First-principles data

With HSE06 hybrid DFT, we obtain for SnCs2BrCl2I3 (space group Cm, No. 8) (remark: doubtful: it includes the strain energy of another functional's geometry) a formation energy referenced to the Fmm2 phases of Cs2SnCl3I3 and Cs2SnBr3I3 of 0.251 meV per atom.
Calculations on Ti5HfN6 (space group C2/m, No. 12) with MACE-MPA-0 (machine-learned potential) yield a shear modulus (VRH average) of 150.4 GPa and a Young's modulus (Voigt–Reuss–Hill average) of 376.2 GPa.
Calculations on the (100) surface of ZrTiSi2 (space group Pmn21) (7.5 Å film) with DFT-LDA yield a density of states N(E) averaged over approximately EF ± 0.2 eV of 0.614 states/eV per atom.
Calculations on Ga5AlP6 (space group P31m, No. 157) with GFN1-xTB (tight binding) yield a mean atomic volume of 22.3 A^3/atom.
Calculations on a neutral In-on-Ga antisite in InGaMgO4 (space group R3m) (28-atom cell, from the pure elements) with DFT (PBEsol) yield an energy of formation of 1.42 eV.
Calculations on Au6AsPS6 (space group R3) with DFT (PBEsol) yield a mean atomic volume of 20.5 A^3/atom.
Calculations on a neutral Si vacancy (site 8 of 8) in GeSi2 (space group Cm, No. 8) (36-site supercell) with DFT (PBEsol) yield an average outward displacement of the defect's nearest neighbors of -0.214 angstrom and a maximum displacement of a host atom from its unrelaxed position of 0.346 angstrom.
With MACE-MPA-0 (machine-learned potential), we obtain for the (010) surface plane of o-HfO2 (space group Pca2_1, No. 29) (d_slab = 5.1 Å) an E_surf of 1.44 J/m2.
With PET-MAD-S 1.6 (machine-learned potential), we obtain for pyrite-type PtSb2 (space group Pa-3) a ΔEf of -0.52 eV atom⁻¹. Measurements on PtSb2 (Pa-3) find a formation enthalpy of -161 kJ/mol (at 298 K, by direct synthesis calorimetry).
With HSE06 hybrid DFT, we obtain for wurtzite CdS a computed bandgap energy of 2.15 eV. In the lab, it shows a band gap of 2.5 eV (wurtzite, bulk).
Calculations on Ti3NbC4 (space group Pmmm, No. 47) with r2SCAN meta-GGA yield a density of states N(E) averaged over approximately EF ± 0.4 eV of 0.240 states/eV per atom.
Calculations on AlAsO4 (space group P3_121, No. 152) with DFT (PBE) yield a computed bandgap energy of 3.87 eV.
Calculations on a sheet of SnCuO2 (space group P4mm) (1 layer) with DFT-LDA yield an energy of cleavage of 0.24 J/m2.
With PBEsol+D3(BJ), we obtain for a freestanding sheet of Janus SnSSe (space group P3m1, No. 156) (4 layers thick) (remark: doubtful) an EA of 5.26 eV.
With SCAN, we obtain for a neutral In-on-Sc antisite in ScInAl2O6 (space group R3) (40-atom cell, from the pure elements) (remark: doubtful: it includes the strain energy of another functional's geometry) an energy of formation of 5.14 eV.
Calculations on the (100) surface plane of MoGeSi (space group I4mm, No. 107) (d_slab = 4.9 Å) with DFT (PBE) (remark: doubtful: it includes the strain energy of another functional's geometry) yield an E_surf of 2.21 J/m2.
Calculations on the (110) surface plane of NbAs (space group I4_1md, No. 109) (d_slab = 7.3 Å) with DFT (PBE) (remark: doubtful: it includes the strain energy of another functional's geometry) yield an E_surf of 1.81 J/m2.
With HSE06@PBE, we obtain for the (001) surface plane of NaCl-type CsI (d_slab = 11.5 Å) a computed bandgap energy of 4.86 eV. Experimentally, bulk CsI (Pm-3m) has a band gap of 6.14 eV (9 K, three-photon spectroscopy).
With DFT (PBE), we obtain for GaBP2 (space group P3m1, No. 156) a mean atomic volume of 16.0 A^3/atom.
With DFT (PBE), we obtain for a neutral C vacancy in CaK2C2O6 (space group R-3m, No. 166) (33-site supercell) a net spin magnetic moment per cell of 2 μ_B and a maximum atom-resolved spin moment of 0.516 μ_B.
With DFT (PBE), we obtain for SnMg3Si2N6 (space group P31m, No. 157) (remark: doubtful) a hole effective mass (harmonic mean over directions) of 1.533 mₑ.
Calculations on the (001) surface plane of Mo5Ti2 (space group C2/m, No. 12) (d_slab = 13.9 Å) with DFT (PBEsol) yield an electron work function of 3.94 eV.
With DFT (PBEsol), we obtain for SnGeTe2 (space group Cm, No. 8) a lattice parameter along the a axis of 7.498 angstrom, a b lattice parameter of 4.293 angstrom, a unit cell dimension c of 7.469 angstrom, a crystallographic density Dx of 6.537 g/cm3, an average nearest-neighbor distance of 2.920 angstrom and an angle β between the conventional lattice vectors a and c of 109.3 °.
Calculations on a freestanding sheet of Sn2S3Se (space group Pm, No. 6) (2 layers thick) with DFT-LDA (remark: doubtful: it includes the strain energy of another functional's geometry) yield an energy of cleavage of 0.18 J/m2.